Relaxed structures from a DFT study of Li on Ta's site in Ta3N5 (Cmcm)

They can include metastable forms and reference structures, such as a clean host or a free molecule. Learned potentials proposed many of the starting structures, and made any amorphous part.

A periodic cell (LiN50Ta29, charge +1, net moment 1 μB), relaxed in HSE06 with forces of up to 0.19 eV/Å left:
80
Lattice="0 -10.2616 0 0 0 10.2984 -9.6807 -5.1308 0" pbc="T T T"
Ta -9.675 -6.763 0.54
Ta -3.872 -11.627 0.626
N -0.002 -7.222 0.594
Ta -5.798 -6.497 0.623
N -5.787 -12.256 0.719
Ta -7.751 -11.699 0.689
N -3.892 -7.138 0.712
Ta -1.923 -6.567 0.691
N -7.73 -7.103 0.799
N -1.945 -1.974 0.795
N -7.761 -9.803 1.205
N -3.872 -9.777 1.221
N -1.919 -4.67 1.204
N -5.813 -4.644 1.217
N -0.001 -10.038 1.993
N -7.638 -12.515 2.572
Ta -7.727 -8.285 2.572
Ta -3.878 -8.215 2.574
Li -0.002 -7.885 2.573
N -5.798 -7.547 2.573
N -2.053 -7.37 2.572
Ta -1.962 -3.155 2.571
Ta -5.814 -3.082 2.573
N 0 -2.559 2.574
N -3.88 -2.427 2.572
N -9.68 -15.173 3.155
N -7.752 -9.803 3.94
N -3.865 -9.777 3.925
N -1.92 -4.671 3.943
N -5.813 -4.644 3.931
N -7.731 -7.105 4.347
N -5.787 -12.257 4.425
N -3.894 -7.139 4.432
N -1.947 -1.976 4.351
Ta -7.753 -11.7 4.462
Ta -3.871 -11.627 4.524
Ta -1.923 -6.566 4.455
Ta -5.802 -6.496 4.527
N -0.003 -7.221 4.551
Ta -9.676 -6.764 4.609
Ta -3.905 -8.888 5.746
Ta -5.78 -3.758 5.748
Ta -7.713 -8.946 5.758
Ta -1.975 -3.81 5.76
N -9.677 -8.261 5.881
N -5.839 -8.293 5.934
N -3.841 -3.166 5.928
N -7.702 -13.427 5.955
Ta -0.005 -8.663 5.967
N -1.975 -8.3 5.957
N -9.677 -5.528 6.18
N -7.688 -10.743 6.373
N -3.862 -10.742 6.356
N -5.812 -5.609 6.359
N -2.011 -5.611 6.372
N -5.731 -12.904 7.723
Ta -7.562 -12.213 7.726
Ta -3.793 -12.226 7.725
N -3.942 -7.787 7.724
N -7.818 -7.747 7.723
N -0.001 -7.73 7.724
Ta -5.867 -7.102 7.723
Ta -2.103 -7.078 7.723
Ta -9.668 -6.955 7.715
N -1.857 -2.617 7.722
N -7.674 -10.74 9.07
N -3.852 -10.742 9.088
N -5.811 -5.609 9.086
N -2.009 -5.61 9.071
N -9.677 -5.534 9.26
N -7.704 -13.43 9.492
Ta -0.006 -8.667 9.478
N -5.84 -8.293 9.515
N -1.975 -8.302 9.492
N -3.843 -3.167 9.519
N -9.679 -8.255 9.56
Ta -7.713 -8.944 9.684
Ta -3.907 -8.886 9.697
Ta -5.781 -3.758 9.697
Ta -1.977 -3.81 9.683

A periodic cell (LiN50Ta29, net moment 2 μB), relaxed in HSE06 with forces of up to 0.31 eV/Å left:
80
Lattice="0 -10.2616 0 0 0 10.2984 -9.6807 -5.1308 0" pbc="T T T"
Ta -3.863 -11.629 0.625
N -0.002 -7.218 0.605
Ta -9.674 -6.665 0.561
Ta -5.808 -6.504 0.624
N -5.782 -12.253 0.718
Ta -7.751 -11.699 0.691
N -3.896 -7.136 0.712
Ta -1.921 -6.567 0.694
N -7.733 -7.128 0.787
N -1.943 -1.996 0.783
N -7.766 -9.809 1.21
N -3.873 -9.776 1.224
N -1.915 -4.676 1.208
N -5.811 -4.646 1.215
N -0.005 -10.096 1.939
N -7.628 -12.516 2.572
Ta -7.749 -8.288 2.579
Ta -3.884 -8.214 2.577
Li -0.003 -7.983 2.561
N -5.803 -7.54 2.578
N -2.063 -7.373 2.573
Ta -1.939 -3.156 2.577
Ta -5.807 -3.08 2.571
N 0 -2.598 2.562
N -3.874 -2.416 2.572
N 0 -10.222 3.149
N -7.766 -9.811 3.937
N -3.865 -9.778 3.931
N -1.908 -4.677 3.938
N -5.813 -4.642 3.931
N -5.785 -12.256 4.426
N -7.734 -7.132 4.363
N -3.898 -7.133 4.436
N -1.94 -1.999 4.363
Ta -7.756 -11.701 4.465
Ta -3.859 -11.633 4.525
N -0.004 -7.236 4.535
Ta -1.922 -6.567 4.459
Ta -5.814 -6.495 4.529
Ta -9.675 -6.595 4.553
Ta -7.747 -8.921 5.747
Ta -3.909 -8.882 5.748
Ta -5.776 -3.758 5.75
Ta -1.942 -3.787 5.747
N -5.843 -8.294 5.939
N -9.679 -8.221 5.895
N -3.838 -3.166 5.931
N -7.699 -13.425 5.957
Ta -0.004 -8.664 5.972
N -1.976 -8.294 5.96
N -9.678 -5.508 6.218
N -7.707 -10.735 6.365
N -3.855 -10.739 6.357
N -5.818 -5.609 6.365
N -1.988 -5.603 6.366
N -5.736 -12.897 7.722
Ta -7.571 -12.193 7.725
Ta -3.795 -12.234 7.721
N -7.807 -7.76 7.728
N -3.937 -7.778 7.728
N 0 -7.718 7.729
Ta -5.864 -7.109 7.724
Ta -2.096 -7.058 7.724
Ta -9.668 -7.005 7.709
N -1.869 -2.626 7.727
N -7.682 -10.733 9.073
N -3.847 -10.742 9.086
N -5.818 -5.608 9.089
N -1.999 -5.602 9.074
N -9.678 -5.513 9.249
N -7.703 -13.422 9.493
Ta -0.007 -8.664 9.485
N -5.839 -8.297 9.514
N -1.977 -8.294 9.493
N -3.842 -3.167 9.517
N -9.678 -8.231 9.552
Ta -7.731 -8.928 9.697
Ta -3.908 -8.888 9.7
Ta -5.782 -3.754 9.697
Ta -1.959 -3.793 9.696

A periodic cell (LiN50Ta29, charge -1, net moment 1 μB), relaxed in HSE06 with forces of up to 0.10 eV/Å left:
80
Lattice="0 -10.2616 0 0 0 10.2984 -9.6807 -5.1308 0" pbc="T T T"
Ta -3.858 -11.632 0.629
N -0.003 -7.185 0.607
Ta -9.67 -6.642 0.558
Ta -5.81 -6.497 0.623
N -5.779 -12.253 0.72
Ta -7.755 -11.694 0.697
N -3.902 -7.131 0.712
Ta -1.919 -6.56 0.698
N -7.735 -7.124 0.788
N -1.939 -1.994 0.784
N -7.754 -9.806 1.211
N -3.874 -9.775 1.223
N -1.929 -4.672 1.211
N -5.809 -4.641 1.222
N -0.016 -10.066 1.871
Li -0.004 -8.057 2.535
N 0 -2.652 2.543
Ta -5.803 -13.336 2.579
N -7.63 -12.523 2.569
Ta -7.769 -8.281 2.591
Ta -3.888 -8.209 2.576
N -5.803 -7.528 2.579
N -2.064 -7.379 2.57
Ta -1.92 -3.147 2.588
N -3.876 -2.403 2.58
N -0.01 -0.081 3.079
N -7.772 -9.805 3.941
N -3.871 -9.771 3.929
N -1.905 -4.67 3.943
N -5.809 -4.64 3.934
N -5.787 -12.251 4.428
N -7.748 -7.109 4.37
N -3.896 -7.13 4.436
N -1.93 -1.976 4.372
Ta -7.771 -11.702 4.465
Ta -3.856 -11.625 4.528
N -0.004 -7.228 4.505
Ta -1.908 -6.568 4.461
Ta -9.676 -6.459 4.523
Ta -5.82 -6.495 4.528
Ta -7.764 -8.914 5.749
Ta -3.91 -8.877 5.747
Ta -1.923 -3.777 5.747
Ta -5.775 -3.744 5.751
N -7.706 -13.421 5.944
Ta -0.003 -8.712 5.941
N -5.841 -8.289 5.934
N -1.969 -8.29 5.946
N -9.678 -8.247 5.936
N -3.837 -3.155 5.928
N -9.679 -5.516 6.331
N -7.718 -10.737 6.366
N -3.858 -10.733 6.365
N -5.812 -5.6 6.364
N -1.975 -5.603 6.366
N -9.679 -12.889 7.73
N -5.75 -12.902 7.723
Ta -7.594 -12.199 7.724
Ta -3.8 -12.238 7.724
N -7.782 -7.766 7.734
N -3.922 -7.78 7.725
Ta -9.666 -7.054 7.684
Ta -5.855 -7.111 7.72
Ta -2.069 -7.063 7.721
N -1.89 -2.633 7.735
N -7.678 -10.734 9.07
N -3.85 -10.737 9.09
N -5.815 -5.606 9.085
N -2 -5.603 9.073
N -9.675 -5.514 9.26
N -7.704 -13.419 9.507
Ta -0.006 -8.676 9.51
N -9.678 -8.257 9.544
N -5.834 -8.29 9.517
N -1.972 -8.29 9.506
N -3.847 -3.163 9.52
Ta -7.736 -8.927 9.698
Ta -3.906 -8.882 9.702
Ta -5.783 -3.754 9.702
Ta -1.954 -3.79 9.698

A periodic cell (LiN50Ta29, charge -2), relaxed in HSE06 with forces of up to 0.74 eV/Å left:
80
Lattice="0 -10.2616 0 0 0 10.2984 -9.6807 -5.1308 0" pbc="T T T"
Ta -3.85 -11.634 0.627
N -0.002 -7.205 0.616
Ta -9.675 -6.451 0.639
Ta -5.821 -6.501 0.624
N -5.787 -12.252 0.717
Ta -7.761 -11.691 0.691
N -3.896 -7.13 0.709
Ta -1.912 -6.562 0.692
N -7.734 -7.137 0.771
N -1.942 -2.001 0.772
N -7.771 -9.808 1.214
N -3.873 -9.774 1.219
N -1.912 -4.675 1.212
N -5.813 -4.642 1.216
N -0.001 -10.233 1.927
Ta -5.808 -13.335 2.571
N -7.632 -12.53 2.569
Ta -7.777 -8.266 2.574
Ta -3.883 -8.207 2.571
Li -0.005 -8.119 2.571
N -5.795 -7.519 2.573
N -2.062 -7.387 2.57
Ta -1.912 -3.133 2.573
N 0 -2.646 2.571
N -3.883 -2.393 2.571
N -0.002 -10.232 3.266
N -7.758 -9.806 3.931
N -3.869 -9.775 3.925
N -1.92 -4.673 3.932
N -5.81 -4.643 3.929
N -5.788 -12.252 4.423
N -7.735 -7.138 4.374
N -3.896 -7.13 4.432
N -1.944 -2.004 4.374
Ta -7.761 -11.688 4.457
Ta -3.852 -11.632 4.524
N -0.003 -7.203 4.512
Ta -1.916 -6.557 4.455
Ta -9.678 -6.458 4.55
Ta -5.825 -6.501 4.523
Ta -7.765 -8.904 5.742
Ta -3.903 -8.88 5.743
Ta -5.781 -3.75 5.746
Ta -1.922 -3.771 5.742
N -7.708 -13.424 5.94
Ta -0.002 -8.7 5.907
N -9.678 -8.273 5.939
N -5.833 -8.292 5.936
N -1.968 -8.292 5.945
N -3.846 -3.16 5.928
N 0.001 -0.388 6.29
N -7.713 -10.736 6.361
N -3.86 -10.735 6.362
N -5.816 -5.603 6.363
N -1.977 -5.604 6.362
N -9.68 -12.891 7.712
N -5.758 -12.902 7.721
Ta -7.605 -12.186 7.723
Ta -3.807 -12.242 7.726
N -7.777 -7.768 7.724
N -3.915 -7.781 7.722
Ta -9.666 -7.066 7.736
Ta -5.845 -7.117 7.722
Ta -2.058 -7.056 7.721
N -1.898 -2.637 7.722
N -7.692 -10.734 9.074
N -3.852 -10.735 9.081
N -5.811 -5.603 9.08
N -1.986 -5.602 9.074
N -9.677 -5.518 9.177
N -7.708 -13.425 9.5
Ta -0.005 -8.695 9.505
N -9.679 -8.274 9.509
N -5.834 -8.292 9.511
N -1.969 -8.293 9.497
N -3.846 -3.16 9.519
Ta -7.767 -8.904 9.704
Ta -3.907 -8.879 9.696
Ta -1.923 -3.773 9.704
Ta -5.782 -3.75 9.694

A periodic cell (LiN50Ta29, charge -4), relaxed in HSE06 with forces of up to 0.17 eV/Å left:
80
Lattice="0 -10.2616 0 0 0 10.2984 -9.6807 -5.1308 0" pbc="T T T"
Ta -3.862 -11.629 0.607
N -0.001 -7.015 0.632
Ta -9.679 -6.484 0.596
Ta -5.813 -6.498 0.613
N -5.775 -12.26 0.726
Ta -7.787 -11.674 0.687
N -3.909 -7.133 0.715
Ta -1.89 -6.546 0.688
N -7.743 -7.111 0.759
N -1.938 -1.976 0.762
N -7.748 -9.775 1.224
N -3.874 -9.78 1.22
N -0.001 -9.825 1.158
N -5.813 -4.647 1.219
N -1.942 -4.645 1.222
Ta -5.814 -13.338 2.572
N -7.626 -12.539 2.571
Li 0 -8.287 2.579
Ta -7.772 -8.241 2.573
Ta -3.883 -8.211 2.571
N -5.82 -7.527 2.571
N -2.07 -7.407 2.571
Ta -1.937 -3.112 2.572
N -0.003 -2.471 2.575
N -3.864 -2.407 2.571
N -7.745 -9.776 3.926
N -3.873 -9.78 3.926
N -5.811 -4.648 3.927
N -1.939 -4.645 3.927
N -0.001 -9.825 3.984
N -5.774 -12.259 4.415
N -7.745 -7.109 4.383
N -3.912 -7.133 4.426
N -1.939 -1.974 4.382
Ta -7.789 -11.677 4.461
Ta -3.863 -11.627 4.543
N -0.003 -7.02 4.503
Ta -5.816 -6.497 4.537
Ta -1.892 -6.546 4.457
Ta -0.001 -1.349 4.557
Ta -9.68 -14.036 5.657
Ta -7.748 -8.929 5.758
Ta -3.873 -8.875 5.758
Ta -1.931 -3.801 5.761
Ta -5.807 -3.746 5.757
N -7.732 -13.42 5.894
N -9.677 -8.332 5.925
N -5.815 -8.294 5.926
N -1.938 -8.292 5.899
N -3.857 -3.163 5.923
N -7.698 -10.744 6.373
N -3.865 -10.743 6.37
N -9.676 -5.624 6.403
N -5.809 -5.611 6.369
N -1.979 -5.615 6.373
N -5.796 -12.976 7.721
N -9.671 -12.869 7.717
Ta -7.751 -12.268 7.721
Ta -3.846 -12.287 7.724
N -7.735 -7.817 7.725
N -3.872 -7.849 7.723
Ta -5.802 -7.156 7.724
Ta -9.664 -7.148 7.727
Ta -1.89 -7.139 7.721
N -1.933 -2.687 7.723
N -9.674 -5.624 9.05
N -7.69 -10.747 9.066
N -3.863 -10.744 9.072
N -5.807 -5.612 9.072
N -1.975 -5.616 9.066
N -7.732 -13.42 9.548
N -9.678 -8.338 9.521
N -5.817 -8.294 9.52
N -1.94 -8.291 9.544
N -3.857 -3.165 9.522
Ta -7.751 -8.931 9.684
Ta -3.876 -8.874 9.681
Ta -1.933 -3.803 9.683
Ta -5.809 -3.747 9.684
Ta -0.001 -8.896 9.786

A periodic cell (LiN50Ta29), relaxed in HSE06 with forces of up to 0.79 eV/Å left:
80
Lattice="0 -10.2616 0 0 0 10.2984 -9.6807 -5.1308 0" pbc="T T T"
Ta -9.671 -6.758 0.541
Ta -3.869 -11.624 0.629
N -0.001 -7.215 0.581
Ta -5.798 -6.496 0.624
N -5.784 -12.253 0.715
Ta -7.753 -11.697 0.688
N -3.893 -7.136 0.71
Ta -1.918 -6.565 0.689
N -7.723 -7.107 0.796
N -1.952 -1.983 0.788
N -7.751 -9.807 1.205
N -3.87 -9.77 1.223
N -1.929 -4.676 1.203
N -5.811 -4.639 1.217
N -0.016 -10.029 2.001
Li -0.002 -7.967 2.537
N -9.68 -7.786 2.513
Ta -5.801 -13.33 2.572
N -7.629 -12.513 2.566
Ta -7.76 -8.283 2.582
Ta -3.888 -8.203 2.577
N -5.8 -7.523 2.584
N -2.062 -7.368 2.567
Ta -1.928 -3.152 2.579
N -3.876 -2.403 2.581
N -0.014 -0.083 3.141
N -7.766 -9.793 3.946
N -3.875 -9.766 3.927
N -1.907 -4.662 3.944
N -5.801 -4.632 3.927
N -7.762 -7.064 4.349
N -5.787 -12.243 4.424
N -3.893 -7.12 4.434
N -1.915 -1.939 4.352
Ta -7.764 -11.697 4.46
Ta -3.863 -11.619 4.521
N -0.002 -7.224 4.509
Ta -1.912 -6.564 4.454
Ta -5.809 -6.484 4.522
Ta -9.673 -6.547 4.648
Ta -3.917 -8.874 5.746
Ta -5.768 -3.746 5.746
Ta -7.757 -8.93 5.758
Ta -1.933 -3.794 5.753
N -7.704 -13.419 5.934
Ta -0.005 -8.704 5.932
N -5.852 -8.279 5.921
N -1.971 -8.293 5.936
N -3.829 -3.15 5.916
N 0.001 -3.118 5.925
N -7.713 -10.734 6.369
N -3.86 -10.729 6.358
N -5.813 -5.597 6.362
N -1.986 -5.603 6.367
N -9.675 -5.517 6.378
N -5.739 -12.906 7.712
Ta -7.581 -12.213 7.716
Ta -3.797 -12.231 7.719
N -7.791 -7.769 7.742
N -3.935 -7.785 7.716
N 0 -7.744 7.704
Ta -5.862 -7.104 7.717
Ta -2.086 -7.075 7.713
Ta -9.668 -7.03 7.722
N -1.883 -2.638 7.742
N -7.665 -10.74 9.061
N -3.854 -10.742 9.086
N -5.811 -5.607 9.085
N -2.017 -5.611 9.063
N -9.676 -5.527 9.301
N -7.705 -13.423 9.487
Ta -0.008 -8.678 9.464
N -5.829 -8.291 9.517
N -1.975 -8.295 9.485
N -3.853 -3.164 9.518
N -9.678 -8.281 9.563
Ta -7.707 -8.944 9.687
Ta -3.903 -8.888 9.698
Ta -5.786 -3.757 9.696
Ta -1.981 -3.808 9.686

A periodic cell (LiN50Ta29, charge +2), relaxed in DD-RSH-CAM with forces of up to 0.15 eV/Å left:
80
Lattice="0 -10.2616 0 0 0 10.2984 -9.6807 -5.1308 0" pbc="T T T"
Ta -9.679 -6.843 0.488
Ta -3.872 -11.631 0.629
N -0.005 -7.252 0.599
Ta -5.804 -6.501 0.625
N -5.789 -12.266 0.721
Ta -7.739 -11.706 0.68
N -3.896 -7.149 0.716
Ta -1.939 -6.577 0.684
N -7.733 -7.097 0.801
N -1.947 -1.967 0.797
N -7.767 -9.808 1.205
N -3.869 -9.784 1.224
N -5.823 -4.651 1.221
N -1.915 -4.676 1.202
N -9.619 -14.978 2.025
N -7.651 -12.517 2.573
Ta -7.725 -8.286 2.571
Ta -3.879 -8.224 2.574
N -5.801 -7.566 2.572
Li -0.005 -7.55 2.573
N -2.043 -7.373 2.573
Ta -1.97 -3.158 2.57
Ta -5.818 -3.09 2.573
N -0.003 -2.498 2.572
N -3.882 -2.446 2.571
N -9.621 -14.973 3.11
N -7.758 -9.808 3.942
N -3.859 -9.784 3.924
N -5.824 -4.651 3.928
N -1.916 -4.676 3.945
N -7.733 -7.098 4.343
N -1.947 -1.97 4.348
N -5.789 -12.267 4.422
N -3.897 -7.149 4.428
Ta -7.741 -11.707 4.471
Ta -3.871 -11.631 4.521
N -0.006 -7.253 4.548
Ta -1.939 -6.574 4.465
Ta -5.806 -6.5 4.525
Ta -9.679 -6.842 4.651
Ta -3.906 -8.898 5.745
Ta -5.78 -3.769 5.747
Ta -7.689 -8.965 5.764
Ta -2 -3.831 5.768
N -9.678 -8.285 5.882
N -5.838 -8.299 5.932
N -3.845 -3.173 5.926
N -7.702 -13.44 5.961
Ta -0.006 -8.665 5.989
N -1.977 -8.312 5.963
N -9.679 -5.544 6.175
N -7.681 -10.754 6.375
N -3.866 -10.752 6.354
N -5.809 -5.618 6.357
N -2.021 -5.624 6.375
N -5.722 -12.912 7.724
Ta -7.548 -12.227 7.725
Ta -3.788 -12.225 7.725
N -7.831 -7.752 7.725
N -3.951 -7.797 7.724
N -0.002 -7.718 7.723
Ta -5.872 -7.103 7.723
Ta -2.119 -7.092 7.724
Ta -9.669 -6.933 7.725
N -1.845 -2.624 7.723
N -7.667 -10.754 9.068
N -3.855 -10.751 9.089
N -5.809 -5.619 9.087
N -2.022 -5.623 9.069
N -9.679 -5.54 9.267
N -7.703 -13.44 9.486
Ta -0.007 -8.663 9.456
N -5.838 -8.299 9.516
N -1.978 -8.312 9.486
N -3.846 -3.174 9.521
N -9.679 -8.291 9.563
Ta -7.69 -8.965 9.679
Ta -3.908 -8.897 9.699
Ta -5.782 -3.771 9.697
Ta -2.002 -3.832 9.677

A periodic cell (LiN50Ta29, charge +1, net moment 1 μB), relaxed in DD-RSH-CAM with forces of up to 0.21 eV/Å left:
80
Lattice="0 -10.2616 0 0 0 10.2984 -9.6807 -5.1308 0" pbc="T T T"
Ta -9.674 -6.763 0.542
Ta -3.871 -11.628 0.628
N -0.003 -7.228 0.597
Ta -5.799 -6.498 0.624
N -5.786 -12.257 0.72
Ta -7.749 -11.702 0.691
N -3.893 -7.14 0.713
Ta -1.923 -6.569 0.694
N -7.729 -7.104 0.802
N -1.946 -1.975 0.798
N -7.762 -9.805 1.205
N -3.875 -9.778 1.221
N -1.917 -4.672 1.204
N -5.811 -4.645 1.217
N -0.002 -10.04 1.996
N -7.637 -12.515 2.572
Ta -7.729 -8.287 2.572
Ta -3.882 -8.218 2.574
Li -0.003 -7.892 2.573
N -5.799 -7.549 2.573
N -2.055 -7.369 2.572
Ta -1.962 -3.158 2.571
Ta -5.812 -3.084 2.572
N 0 -2.562 2.574
N -3.88 -2.43 2.572
N 0.001 -10.044 3.152
N -7.752 -9.806 3.94
N -3.867 -9.777 3.925
N -1.918 -4.673 3.943
N -5.812 -4.645 3.931
N -7.73 -7.106 4.344
N -1.947 -1.977 4.348
N -5.785 -12.258 4.423
N -3.896 -7.141 4.431
Ta -7.751 -11.702 4.46
Ta -3.87 -11.627 4.523
N -0.004 -7.226 4.548
Ta -1.924 -6.569 4.453
Ta -5.803 -6.496 4.527
Ta -9.676 -6.764 4.608
Ta -3.906 -8.887 5.746
Ta -5.779 -3.757 5.748
Ta -7.714 -8.947 5.757
Ta -1.975 -3.811 5.759
N -9.677 -8.259 5.879
N -5.841 -8.292 5.936
N -3.84 -3.165 5.93
N -7.7 -13.426 5.957
Ta -0.006 -8.66 5.97
N -1.977 -8.299 5.958
N -9.677 -5.524 6.176
N -7.688 -10.742 6.373
N -3.86 -10.741 6.355
N -5.812 -5.608 6.359
N -2.014 -5.61 6.372
N -5.728 -12.898 7.723
Ta -7.558 -12.21 7.726
Ta -3.79 -12.222 7.725
N -3.944 -7.783 7.725
N -7.821 -7.743 7.724
N -0.001 -7.728 7.725
Ta -5.869 -7.099 7.723
Ta -2.106 -7.074 7.723
Ta -9.667 -6.95 7.714
N -1.854 -2.613 7.722
N -7.673 -10.739 9.07
N -3.85 -10.74 9.089
N -5.811 -5.608 9.087
N -2.011 -5.609 9.071
N -9.676 -5.532 9.262
N -7.702 -13.429 9.49
Ta -0.007 -8.665 9.475
N -5.841 -8.292 9.513
N -1.976 -8.301 9.49
N -3.841 -3.166 9.518
N -9.679 -8.252 9.562
Ta -7.713 -8.944 9.685
Ta -3.908 -8.885 9.697
Ta -5.781 -3.757 9.696
Ta -1.977 -3.811 9.684

A periodic cell (LiN50Ta29, net moment 2 μB), relaxed in DD-RSH-CAM:
80
Lattice="0 -10.2616 0 0 0 10.2984 -9.6807 -5.1308 0" pbc="T T T"
Ta -3.861 -11.633 0.628
N -0.003 -7.226 0.611
Ta -9.673 -6.665 0.561
Ta -5.809 -6.5 0.624
N -5.782 -12.257 0.72
Ta -7.751 -11.702 0.695
N -3.899 -7.137 0.712
Ta -1.922 -6.569 0.697
N -7.733 -7.126 0.79
N -1.941 -1.995 0.786
N -7.771 -9.812 1.21
N -3.877 -9.778 1.221
N -1.91 -4.678 1.208
N -5.81 -4.644 1.219
N -0.008 -10.096 1.953
N -7.632 -12.522 2.571
Ta -7.756 -8.29 2.579
Ta -3.888 -8.219 2.574
Li -0.004 -7.988 2.562
N -5.804 -7.544 2.574
N -2.061 -7.378 2.572
Ta -1.935 -3.158 2.577
Ta -5.806 -3.084 2.575
N -0.001 -2.604 2.56
N -3.875 -2.42 2.574
N -0.003 -10.222 3.151
N -7.771 -9.812 3.935
N -3.868 -9.778 3.928
N -1.903 -4.678 3.938
N -5.812 -4.646 3.934
N -5.784 -12.256 4.426
N -7.737 -7.132 4.36
N -3.899 -7.138 4.434
N -1.94 -1.998 4.362
Ta -7.755 -11.702 4.462
Ta -3.859 -11.632 4.524
N -0.004 -7.24 4.527
Ta -1.922 -6.569 4.455
Ta -5.816 -6.501 4.526
Ta -9.676 -6.59 4.559
Ta -7.749 -8.922 5.746
Ta -3.911 -8.884 5.747
Ta -1.94 -3.787 5.747
Ta -5.774 -3.753 5.751
N -5.845 -8.295 5.939
N -9.677 -8.219 5.896
N -3.834 -3.163 5.932
N -7.698 -13.426 5.958
Ta -0.004 -8.657 5.973
N -1.977 -8.296 5.96
N -9.677 -5.505 6.223
N -7.707 -10.736 6.363
N -3.853 -10.739 6.359
N -5.817 -5.606 6.36
N -1.989 -5.603 6.364
N -5.734 -12.893 7.724
Ta -7.565 -12.189 7.725
Ta -3.791 -12.23 7.723
N -7.808 -7.757 7.728
N -3.938 -7.775 7.725
N 0 -7.711 7.726
Ta -5.865 -7.107 7.721
Ta -2.098 -7.054 7.723
Ta -9.666 -7.002 7.71
N -1.865 -2.623 7.728
N -7.681 -10.732 9.074
N -3.845 -10.739 9.089
N -5.817 -5.608 9.085
N -2 -5.601 9.075
N -9.676 -5.507 9.254
N -7.7 -13.423 9.49
Ta -0.006 -8.657 9.479
N -5.841 -8.294 9.512
N -1.977 -8.294 9.489
N -3.841 -3.167 9.517
N -9.678 -8.226 9.554
Ta -7.732 -8.928 9.697
Ta -3.908 -8.884 9.697
Ta -5.78 -3.758 9.697
Ta -1.96 -3.793 9.696

A periodic cell (LiN50Ta29, charge -1, net moment 1 μB), relaxed in DD-RSH-CAM with forces of up to 0.22 eV/Å left:
80
Lattice="0 -10.2616 0 0 0 10.2984 -9.6807 -5.1308 0" pbc="T T T"
Ta -3.858 -11.633 0.631
N -0.004 -7.193 0.606
Ta -9.669 -6.654 0.551
Ta -5.809 -6.497 0.624
N -5.779 -12.253 0.721
Ta -7.754 -11.697 0.698
N -3.903 -7.133 0.712
Ta -1.919 -6.562 0.699
N -7.734 -7.122 0.793
N -1.94 -1.994 0.788
N -7.755 -9.807 1.211
N -3.876 -9.776 1.223
N -1.927 -4.673 1.21
N -5.808 -4.641 1.221
N -0.019 -10.062 1.896
Li -0.005 -8.056 2.533
N 0 -2.657 2.541
N -7.628 -12.52 2.567
Ta -7.772 -8.282 2.593
Ta -3.892 -8.211 2.576
N -5.803 -7.529 2.579
N -2.068 -7.375 2.569
Ta -5.8 -3.076 2.579
Ta -1.918 -3.148 2.59
N -3.877 -2.404 2.58
N -0.012 -0.097 3.079
N -7.773 -9.806 3.941
N -3.873 -9.773 3.929
N -1.904 -4.671 3.943
N -5.808 -4.641 3.934
N -5.787 -12.252 4.425
N -7.748 -7.111 4.37
N -3.898 -7.132 4.434
N -1.93 -1.977 4.372
Ta -7.771 -11.704 4.463
Ta -3.855 -11.626 4.527
N -0.004 -7.23 4.496
Ta -1.909 -6.57 4.457
Ta -9.676 -6.459 4.538
Ta -5.821 -6.495 4.527
Ta -7.763 -8.915 5.75
Ta -3.91 -8.875 5.746
Ta -1.925 -3.779 5.748
Ta -5.775 -3.743 5.75
N -7.706 -13.419 5.941
Ta -0.004 -8.715 5.934
N -5.841 -8.288 5.936
N -1.969 -8.289 5.943
N -9.678 -8.25 5.942
N -3.837 -3.154 5.929
N -7.715 -10.736 6.364
N -3.856 -10.732 6.363
N -5.813 -5.599 6.363
N -1.98 -5.602 6.364
N -9.678 -5.514 6.35
N -9.679 -12.885 7.723
N -5.748 -12.897 7.722
Ta -7.59 -12.197 7.722
Ta -3.797 -12.234 7.724
N -7.781 -7.763 7.736
N -3.922 -7.776 7.724
Ta -9.665 -7.054 7.679
Ta -5.855 -7.107 7.719
Ta -2.071 -7.06 7.719
N -1.89 -2.63 7.737
N -7.676 -10.732 9.068
N -3.848 -10.736 9.091
N -5.814 -5.604 9.086
N -2.002 -5.601 9.071
N -9.674 -5.508 9.272
N -7.702 -13.416 9.504
Ta -0.007 -8.669 9.493
N -5.834 -8.289 9.516
N -1.974 -8.288 9.503
N -3.848 -3.163 9.519
N -9.678 -8.252 9.55
Ta -7.732 -8.929 9.699
Ta -3.905 -8.881 9.701
Ta -5.784 -3.753 9.701
Ta -1.958 -3.792 9.699
